DFT results

Formula  Symmetry  System  Functional  Remark  Result  experiment
TaNbS4  R3m  -  rVV10  -  volume 19.8 Å³ per atom  -
SmFe2C2  I4/mmm  -  r2SCAN meta-GGA  doubtful  largest spin moment on one atom 5.318 μB  -
TiV5C4  P4/m  -  AM05  -  density of states within about 0.2 eV of the Fermi level 0.539 states/eV per atom  -
Ba$_2$Sc$_2$S$_5$  Ima2  constrained to the Ba$_2$Lu$_2$S$_5$ lattice  BLYP  -  mean electron mass 0.50 electron masses  -
ScCu$_2$TaO$_6$  R3  -  r2SCAN meta-GGA  -  net moment 0.05 μB per atom  -
HfZrTaSe$_6$  Cm  -  HISS  -  calculated band gap 0.00 eV  -
Co$_4$Hf$_2$Si$_3$Ge  Amm2  -  DFT (PBEsol)  -  volume 13.2 Å³ per atom  -
rutile MgF2  P42/mnm  -  GW (G0W0 from PBE)  -  calculated band gap 11.50 eV  band gap 12.0 eV
Ba3Tb2O5Cl2  I4/mmm  +2.4% biaxial strain in the (110) plane  HSE06 hybrid DFT  -  net moment 1.00 μB per atom  -
Mo2NiCuAl6  Amm2  -  mBEEF  -  density of states within about 0.2 eV of the Fermi level 0.411 states/eV per atom  -
Mn$_5$FeCo$_4$  P4/mmm  -  DFT-LDA  -  net moment 1.87 μB per atom  -
TiFeO$_3$  Pm-3m  -  DFT (PBEsol)  doubtful  density of states within about 0.2 eV of the Fermi level 0.779 states/eV per atom; spin polarisation near the Fermi level -75.51 %; largest spin moment on one atom 1.908 μB  TiFeO3 (R-3): ordered moment 4 μB (for Fe, approximate, neutron diffraction)
MoCo  Pmma  -  r2SCAN meta-GGA  -  volume 12.6 Å³ per atom  -
MnFePtNi$_5$  P4/mmm  -  PET-OMat-S (machine-learned potential)  -  lowest optical phonon at the zone centre (negative if imaginary) 121.9 cm⁻¹  -
Ti2VSSe5  P3m1  +4.5% shear strain between [11-20] and [1-100]  HSE06+D3(BJ)  -  calculated band gap 0.00 eV  -
RbPbBi  P6$_3$mc  biaxial ε$_∥$ = +1%, (11-20) plane  HSE06 hybrid DFT  -  volume 43.6 Å³ per atom  -
Co$_3$Pt  I4/mmm  -  DFT (PBEsol)  -  density of states within about 0.2 eV of the Fermi level 1.085 states/eV per atom; spin polarisation near the Fermi level -74.34 %; largest spin moment on one atom 1.832 μB  -
rhombohedral BiFeO3  R3c  +2% biaxial strain in the (11-20) plane  r2SCAN meta-GGA  -  largest spin moment on one atom 3.885 μB; energy relative to the unstrained cell 5.069 meV/atom; mean in-plane stress, positive in tension 3.179 GPa  unstrained BiFeO3 (perovskite, R3c): ordered moment 3.7 μB (for Fe, neutron diffraction)
barium chromate(VI) (BaCrO$_4$)  I4$_1$/a  2.5 GPa  DFT-LDA  -  calculated band gap 2.70 eV  BaCrO4 (Pnma) at ambient pressure: band gap 2.6 eV
Ag2MgSiO4  I-4  at 6 GPa  SCAN  doubtful  hole mass (harmonic mean over directions) 2.394 m_e  -
Hf$_5$Au$_3$  P4/mmm  -  DFT (PBEsol)  -  volume 19.6 Å³ per atom  -
MgCdCo$_2$Ni$_2$In$_2$  P-4m2  8 GPa  DFT (PBEsol)  -  density of states within about 0.2 eV of the Fermi level 0.552 states/eV per atom; largest spin moment on one atom 0.000 μB  -
MgZn3Se2Te2  Pmm2  -  DFT (PBEsol)  -  hole mass (harmonic mean over directions) 0.264 m_e; shear modulus (Hill average) 21.05 GPa; Young's modulus (Hill average) 55.72 GPa; Poisson's ratio (Hill average) 0.324; longitudinal speed of sound in a polycrystal 4.007 km/s  -
YCu$_2$AlGa  I4mm  -  SevenNet-l3i5 (machine-learned potential)  -  lowest optical phonon at the zone centre (negative if imaginary) 52.51 cm⁻¹  -
Mn$_3$B$_4$  Immm  biaxial ε$_∥$ = -1%, (010) plane  DFT (PBEsol)  -  density of states within about 0.2 eV of the Fermi level 0.618 states/eV per atom; spin polarisation near the Fermi level 17.40 %; largest spin moment on one atom 1.573 μB; energy relative to the unstrained cell 2.657 meV/atom; mean in-plane stress, positive in tension -5.621 GPa  unstrained Mn3B4 (Immm): ordered moment 2.92 μB (for Mn, the larger of two Mn sites' saturated moments, by neutron diffraction)
BeCd$_3$SeTe$_3$  Amm2  -  DFT (PBEsol)  -  energy of formation -0.39 eV per atom  -
cadmium monoxide (CdO)  Fm-3m  -4.5% [001] uniaxial strain  r2SCAN meta-GGA  -  volume 12.9 Å³ per atom  unstrained CdO (Fm-3m): volume 12.94 Å³/atom (diffraction)
Pd2Bi  Cmc21  -  HSE06 hybrid DFT  -  density of states within about 0.4 eV of the Fermi level 0.268 states/eV per atom  -
Al$_4$NPSb$_2$  R3m  -  r2SCAN meta-GGA  -  density 3.741 g/cm³; mean distance to the nearest neighbour 2.301 Å; lattice constant a 3.936 Å; lattice constant c 39.34 Å; mean distance from the Al site to its first shell of neighbours 2.428 Å  -
PdAl$_2$  Fm-3m  16 GPa  MEAM (force field)  -  volume 13.9 Å³ per atom  -
Au$_2$NiSn  P4/mmm  -  r2SCAN meta-GGA  -  calculated band gap 0.00 eV  -
Nb2Si2CGe3  Cmm2  on the lattice of Pb2Si2CGe3  MS-B86bl  -  density of states within about 0.2 eV of the Fermi level 0.805 states/eV per atom  -